Computed values

Crystal, Symmetry, System, lab value, Method, Remark, top zone-centre optical mode [cm-1]
beta1-AlCu3, "Fm-3m, cubic", -, -, BLYP, without LO-TO splitting, 260
Rb3AuI2, I4/mmm, -, -, PET-MAD-S 1.6 (machine-learned potential), without LO-TO splitting, 87
zircon-type ScVO4, I41/amd, at 2 GPa, "ScVO4 (I41/amd) at ambient pressure: highest zone-centre phonon 914.2 cm⁻¹ (powder, Raman)", DFT-r2SCAN, without LO-TO splitting, 950
La-Y-Ni-Cu compound LaYNiCu, "Amm2, orthorhombic", -, -, PET-OMat-S (machine-learned potential), without LO-TO splitting, 159